DFT results

We ran r²SCAN+D3(BJ) on In4SeS3 (Pm) and found that its formation energy is -0.7 eV per atom. When chalcopyrite CuInSe₂ (I4̄2d, no. 122) is calculated with GGA-PBEsol (remark: without LO-TO splitting), the highest zone-center phonon is 211 cm⁻¹. When it is measured, the highest zone-centre phonon is 212 cm⁻¹ (unpolarised far-infrared reflectivity). We ran GGA-PBEsol on TiPd₇ (I4/mmm, no. 139) (-1.2% equibiaxial strain in (100)) (remark: without LO-TO splitting) and found that its highest zone-center phonon is 237 cm⁻¹. When Y₂ZnIn (Fm3̄m, no. 225) is calculated with GGA-PBEsol (remark: without LO-TO splitting), the highest zone-center phonon is 156 cm⁻¹. When Na₂WO₄ (I4̄2m, no. 121) is calculated with AM05, the mean electronic relative permittivity is 2.266, the long-wavelength refractive index (mean over directions) is 1.505 and the birefringence (extraordinary less ordinary index) is 0.022. When Na2WO4 (Fd-3m) is measured, the refractive index is 1.679 (powder, at 589 nm, grain immersion). When NbZrN (P4/nmm, no. 129) is calculated with AM05, the formation energy is -0.9 eV per atom. When Pb₃Ge₇ (R3m, no. 160) is calculated with r²SCAN, the volume is 28 Å³ per atom. We ran r²SCAN on Ba₃SrBr₄I₄ (I4mm, no. 107) and found that its mean electronic relative permittivity is 3.715, its long-wavelength refractive index (mean over directions) is 1.927 and its birefringence (extraordinary less ordinary index) is 0.016. When LaAuSb₂ (P4/nmm, no. 129) is calculated with r²SCAN, the calculated band gap is 0.0 eV. Experiment gives it a band gap of 0 eV (a metal, no gap). We ran SG4 on Zn₃SiAl (P6₃mc, no. 186) and found that its formation energy is 0.1 eV per atom. We ran SG4 on BaSr₃Cl₄F₄ (I4mm, no. 107) (remark: doubtful) and found that its hole mass (harmonic mean over directions) is 1.211 m_e. We ran r²SCAN on SrAg₂GaGe (I4mm, no. 107) and found that its phonon-limited resistivity at 300 K is 17 μΩ cm. When Cs4BiAsSb4 (Fmm2) is calculated with GGA-PBEsol (remark: doubtful: the gap is so narrow that the bands may be inverted), the hole mass (harmonic mean over directions) is 0.386 m_e. We ran r²SCAN on Mo₂STe₃ (P3̄m1, no. 164) (remark: doubtful: it includes the strain energy of another functional's geometry) and found that its formation energy is -0.4 eV per atom. When ScZrGa (I4mm, no. 107) (in the unit cell of ScZrAl) is calculated with GGA-PBEsol, the mean distance to the nearest neighbour is 2.934 Å and the mean distance from the Ga site to its 12 nearest neighbours is 3.006 Å. We ran SevenNet-0 (machine-learned potential) on Ca₂Ag₃La (P4/mmm, no. 123) and found that its formation energy is -0.3 eV per atom. When RbSrCO₃F (P6̄m2, no. 187) (-1% equibiaxial strain in (101̄0)) is calculated with r²SCAN (remark: without LO-TO splitting), the highest zone-center phonon is 1452 cm⁻¹. When RaAg₂Cl₆ (Immm, no. 71) is calculated with HSE (remark: doubtful: it relaxed to a cell whose proportions differ from the given one's by over 8%), the volume is 28 Å³ per atom. We ran TM on TiZr3SSe7 (P3m1) (remark: doubtful: it includes the strain energy of another functional's geometry) and found that its formation energy is -1.4 eV per atom. When MnRu₄Ga₃ (R3̄m, no. 166) (in the unit cell of MnCo₄Ga₃) is calculated with PET-OMat-S (machine-learned potential), the lowest optical phonon at the zone centre (negative if imaginary) is 146.4 cm⁻¹. We ran SevenNet-l3i5 (machine-learned potential) on Hf₃ZrTa₂Nb₂Ge₄ (C2, no. 5) and found that its bulk modulus is 147 GPa. When ZrNi₅ (Cmmm, no. 65) (ε_[010] = -0.8%, uniaxial) is calculated with r²SCAN, the density of states within about 0.2 eV of the Fermi level is 0.970 states/eV per atom, the energy relative to the unstrained cell is 0.207 meV/atom and the uniaxial stress, positive in tension is -0.980 GPa. When Pb₂SnSTe₂ (P3̄m1, no. 164) is calculated with PET-OMat-S (machine-learned potential) (remark: without LO-TO splitting), the highest zone-center phonon is 172 cm⁻¹. When SiSn (P63mc) (+2% biaxial strain in the (0001) plane) is calculated with GFN1-xTB (tight binding), the volume is 28 Å³ per atom.